According to DFT-PBEsol, Rb3K3H4Cl2 (C2, no. 5) has a formation energy of -0.78 eV/atom.

At the vdW-DF2 level, AgNi2IO6 (R3) (remark: not the ground state) shows a largest spin moment on one atom of 1.526 μB.

According to DFT-r2SCAN, InCoFe (I4mm, no. 107) has a Poisson's ratio (Hill average) of 0.295, a longitudinal speed of sound in a polycrystal of 4.828 km/s, a transverse speed of sound in a polycrystal of 2.603 km/s and an elastic Debye temperature of 354.6 K.

At the DFT (LDA) level, CaAu5Si2 (Immm) (+1% uniaxial strain along [010]) shows a volume of 18.1 Å³/atom.

According to DFT (LDA), K2ZrPoO6 (P4/mmm) (P4/mmm order with 67% unlike pairs) has a density of states within about 0.4 eV of the Fermi level of 0.371 states/eV per atom.

According to rev-vdW-DF2, CrSiO3 (Pmma) (remark: not the ground state) has a magnetic moment of 0.80 μB/atom.

At the DFT-PBEsol level, FeF3 (Pm-3m) (spins up-down-up-down) shows a largest spin moment on one atom of 3.801 μB and an energy relative to the parallel start of -116.6 meV per Fe atom. Measurements on FeF3 (pyrochlore, Fd-3m) find an ordered moment of 3.32 μB (for Fe, neutron diffraction).

According to HSE06@PBE, sodium hydride (Fm-3m, no. 225) has a theoretical band gap of 4.85 eV.

According to LC-ωPBE, zinc oxide (P63mc, no. 186) has a theoretical band gap of 7.63 eV. Experimentally, ZnO (hexagonal) has a band gap of 3.2 eV (300 K, direct).

At the DFT-PBEsol level, Sn4ZnAlIn4Mg2 (I222, no. 23) (-1.5% biaxial strain in the (010) plane, other dimensions held) shows a mean in-plane stress, positive in tension of -1.827 GPa.

At the rMGGAC level, davemaoite (calcium metasilicate) (Pm-3m, no. 221) shows a hole mass (harmonic mean over directions) of 0.885 m_e.

At the PET-OMat-S (machine-learned potential) level, IrAgPtNiAl4 (Pmmm) shows a formation energy of -0.62 eV/atom.

At the PET-MAD-S 1.6+D3(BJ) (machine-learned potential) level, BiAs2Te3 (P-3m1, no. 164) (+3.6% shear strain between [1-100] and [0001]) shows an energy relative to the unstrained cell of 3.038 meV/atom and a shear stress of 0.931 GPa.

According to DFT-PBEsol, InB2P2Sb (P3m1, no. 156) (remark: without LO-TO splitting) has a highest zone-center phonon of 696 cm-1.

According to DFT-r2SCAN, Cu3Ti2 (P4/nmm, no. 129) (+3.6% biaxial strain in the (001) plane) has a density of states within about 0.2 eV of the Fermi level of 0.357 states/eV per atom, a spin polarisation near the Fermi level of -6.25 %, a largest spin moment on one atom of 0.314 μB, an energy relative to the unstrained cell of 24.23 meV/atom and a mean in-plane stress, positive in tension of 7.750 GPa.

At the mBJ level, ZrCa2O2Se2 (I4/mmm, no. 139) shows an electron effective mass of 0.80 m_e.

At the optB88-vdW level, Co3Ni (P63/mmc) shows a magnetic moment of 1.34 μB/atom.

According to WC, Co6Hf3B3Si2Ge (Fmm2, no. 42) (-0.75% biaxial strain in the (001) plane) has a density of states within about 0.4 eV of the Fermi level of 0.524 states/eV per atom.

According to DFT-HSE06, Pb2CPNIBr (Pm, no. 6) has a theoretical smallest direct gap of 2.622 eV.

At the rev-vdW-DF2 level, ZrSnS2Se2 (P3m1) (+2.4% biaxial strain in the (0001) plane) shows a hole mass (harmonic mean over directions) of 0.569 m_e, an energy relative to the unstrained cell of 11.10 meV/atom and a mean in-plane stress, positive in tension of 2.999 GPa.

According to DFT-r2SCAN, SnTiSr2O6 (Pmm2, no. 25) has a formation energy of -2.95 eV/atom.

At the DFT (LDA) level, Cd3PbSe4 (Pm-3m) (remark: doubtful: it includes the strain energy of another functional's geometry) shows a formation energy of -0.41 eV/atom.

At the r2SCAN+rVV10 level, Zr5Se8Te2 (P3m1, no. 156) shows a lattice constant a of 3.827 Å, a lattice constant c of 31.64 Å, a density of 5.558 g/cm³, a mean distance to the nearest neighbour of 2.721 Å, a shortest distance from Se to its first shell of neighbours of 2.671 Å and a longest distance from Se to its first shell of neighbours of 2.703 Å.

According to WC, AuZnInSe3 (Cm) (on the lattice of AgZnInSe3) has a theoretical band gap of 0.00 eV.

According to DFT-HSE06, Mg2AgO6I (R3) (R3 order with 62% unlike pairs) has a theoretical band gap of 0.00 eV.

According to DFT-HSE06, Al3Ni2RhHf3 (P-62m, no. 189) has a formation energy of -0.77 eV/atom.

At the MACE-MPA-0 (machine-learned potential) level, VHf4CN4 (I4mm, no. 107) (remark: without LO-TO splitting) shows a highest zone-center phonon of 558 cm-1.

At the DFT-PBEsol level, CaRbCsH4 (Cmcm, no. 63) shows a shear modulus (Hill average) of 12.30 GPa, a Young's modulus (Hill average) of 30.11 GPa, a Poisson's ratio (Hill average) of 0.224, a longitudinal speed of sound in a polycrystal of 3.453 km/s and a transverse speed of sound in a polycrystal of 2.059 km/s.

According to DFT-PBEsol, γ-silicon nitride (Fd-3m, no. 227) (-1.6% uniaxial strain along [110]) has a volume of 8.2 Å³/atom. As measured, unstrained Si3N4 (P63/m) has a volume of 10.39 Å³/atom (150 K, diffraction).

According to DFT-r2SCAN, YHf2Al4 (I4/mmm) has a formation energy of -0.44 eV/atom.

At the MS-PBEl level, AuLaO3 (Pm-3m, no. 221) shows a formation energy of -1.34 eV/atom.

At the DFT-PBEsol level, InRbI4O12 (C2, no. 5) (+1% biaxial strain in the (001) plane, other dimensions held) shows an electron effective mass of 1.71 m_e.